First-principles data

Crystal, Space group, Case, Theory, Remark, Result, experimental value
ZnIn2Se4, R3m, +1% biaxial strain in the (0001) plane, r2SCAN+D3(BJ), -, theoretical band-gap energy 0.33 eV, "unstrained ZnIn2Se4 (defect chalcopyrite, I-4): band gap 1.82 eV (298 K)"
B2 HfRu, Pm3̄m, uniaxially strained by +3% along [111], DFT-r2SCAN, -, cell parameter a 3.238 angstrom; density ρ 13.69 g/cm^3; mean distance to the closest neighbouring atom 2.779 angstrom; shortest center-to-vertex distance in the Hf coordination polyhedron 2.779 angstrom; distance from Hf to its farthest first-shell neighbor 2.877 angstrom; average transverse strain -0.929 %, unstrained HfRu (Pm-3m): a = 3.233 Å (diffraction)
Rb₂SiH₆, Fm3̄m, -, BLYP, -, compression modulus 15 GPa, -
Sc₂OsNi, P4/mmm, -, DFT-PBEsol, without LO-TO splitting, highest-frequency Γ mode without LO–TO splitting 333 1/cm, -
C₁₈H₁₂AgS₁₂, P1̄, -, HSE06+D3(BJ), -, compression modulus 16 GPa, -
CH₃N₃O₂Se, P1̄, -, rVV10, -, cell volume per atom 11.8 Å^3/atom, -
chalcopyrite LiInTe₂, -, -, PET-OMAD-S+D3(BJ) (machine-learned potential), -, C44 13.81 GPa; Poisson's ratio (Voigt–Reuss–Hill average) 0.345; longitudinal wave speed cL in a polycrystal 2.878 km/s; polycrystalline shear wave velocity 1.398 km/s; θD^el 149.3 K, -
UHg₂, P6/mmm, +2.4% equibiaxial strain in (0001), DFT-r2SCAN, doubtful; without LO-TO splitting, highest-frequency Γ mode without LO–TO splitting 100 1/cm, -